When Ba<sub>15</sub>Cu<sub>8</sub>CoO<sub>24</sub> [P1] is calculated with r2SCAN+U, the computed band gap is 0.99 eV. We ran DFT-r2SCAN on Er<sub>2</sub>Os<sub>2</sub>Al [Immm] and found that its bulk modulus is 130 GPa. We ran r2SCAN+rVV10 on Ti<sub>5</sub>Sn<sub>2</sub>C<sub>3</sub> [R-3m] and found that its elongation of the equilibrium shape is 1.17, its flatness of the equilibrium shape is 1, its share of the equilibrium shape on its main form of face is 39 %, its mean surface energy of the equilibrium shape is 2.10 J/m², its formation energy of a 5 nm particle is -0.655 eV per atom and its sphericity of the equilibrium shape is 0.92. We ran DFT-r2SCAN on SrHfGeO<sub>5</sub> [C2/c] and found that its bulk modulus is 112 GPa. Experiment gives CeCu2In (Fm-3m) a bulk modulus of 97 GPa (295 K, powder X-ray diffraction under pressure). When CeCu2In [Fm-3m] is calculated with DFT-r2SCAN, the bulk modulus is 79 GPa. Experimentally, VO(PO4) (phase not stated) has a formation enthalpy of -1658.5 kJ/mol (298 K). We ran DFT-r2SCAN on ε-VO(PO4) [Cc] and found that its energy of formation is -2.43 eV/atom. We ran DFT-r2SCAN on the ScCu<sub>2</sub> (103) surface [I4/mmm] and found that its surface energy is 1.78 J/m2. We ran DFT-r2SCAN on MgGeP<sub>2</sub> [P-4m2] (nonmagnetic calculation) and found that its energy of formation is -0.33 eV/atom. When AlSbO<sub>3</sub> [R3m] is calculated with r2SCAN+rVV10, the energy of formation is -2.31 eV/atom. We ran r2SCAN+rVV10 on the BiAlTeO<sub>6</sub> (10-10) surface [P-31c] and found that its surface energy is 1.22 J/m2. We ran DFT-r2SCAN on BaNb2V2O11 [R-3m] and found that its density is 3.96 g/cm³, its energy above competing phases is -17 meV/atom and its cohesive energy is 6.35 eV/atom. When NdNiGa2 [Cmmm] is calculated with DFT-r2SCAN, the shear modulus is 55 GPa and the Young's modulus is 140 GPa. We ran DFT-r2SCAN on Y4AuO4(PO4)3 [P1] and found that its net moment is 0.00 μB/atom. We ran DFT-r2SCAN on 1T-NbS2 [P-3m1] and found that its volume is 20.4 Å³/atom. When the Cd<sub>2</sub>SnSiN<sub>4</sub> (010) surface [Pmn2<sub>1</sub>] is calculated with DFT-r2SCAN, the adsorption energy of whole H2O in r2SCAN is -0.72 eV. We ran DFT-r2SCAN on ZrGa<sub>8</sub>C<sub>7</sub> [R-3m] and found that its energy of formation is 0.26 eV/atom. We ran a hydrogen-like model (on r2SCAN+rVV10's band mass) on interstitial Zn (Zn<sub>i</sub>) in HgCd<sub>2</sub>Te<sub>3</sub> [Cc] (remark: a hydrogen-like estimate) and found that its defect's donor level, below the conduction-band bottom is 0.01 eV and its defect's deepest level, from the nearer band edge is 0.02 eV. We ran the study of adsorption in BEEF-vdW (on RPBE's structures) on the VZnAl<sub>2</sub> (112) surface [I4/mmm] (slab: large) and found that its spread of the adsorption energy of H over BEEF-vdW's ensemble is 0.11 eV, its spread of the adsorption energy of OH over BEEF-vdW's ensemble is 0.27 eV and its spread of the adsorption energy of H less that of OH over BEEF-vdW's ensemble is 0.21 eV. We ran r2SCAN+rVV10 on the CaMgTl (101) surface [Pnma] and found that its surface energy is 0.76 J/m2. We ran DFT-r2SCAN on the Tl<sub>2</sub>Ti<sub>2</sub>O<sub>5</sub> (001) surface [C2/m] and found that its adsorption energy of H2O on a metal or metalloid ion is -0.77 eV. When Be<sub>2</sub>Ge<sub>2</sub>AsP<sub>3</sub> [C2] is calculated with G0W0 from r2SCAN, the electrons' onset of fast impact ionisation by G0W0 is 5.9 eV, the holes' onset of fast impact ionisation by G0W0 is 5.1 eV, the lifetime of electrons 15 eV above the conduction bottom by G0W0 is 0.57 fs and the computed band gap by G0W0, as the ionisation rates use it is 1.69 eV. We ran DFT-r2SCAN on Rh<sub>2</sub>Bi<sub>3</sub> [P6<sub>3</sub>/mmc] and found that its shear modulus is 22 GPa and its Young's modulus is 61 GPa. We ran r2SCAN+rVV10 on Sm<sub>2</sub>In<sub>3</sub>Sn<sub>3</sub> [Pmmm] and found that its elongation of the equilibrium shape is 1.01, its flatness of the equilibrium shape is 1.01, its mean surface energy of the equilibrium shape is 0.77 J/m², its formation energy of a 5 nm particle is -0.417 eV per atom and its sphericity of the equilibrium shape is 0.91. In experiments on Ge2Sb2Te5 (P-3m1), the formation enthalpy is -96.16 kJ/mol (layered tetradymite-like, 298 K, silver-saturated, extrapolated from 455-505 K, EMF of galvanic cells). When trigonal Ge<sub>2</sub>Sb<sub>2</sub>Te<sub>5</sub> is calculated with r2SCAN+rVV10, the energy of formation is -0.07 eV/atom.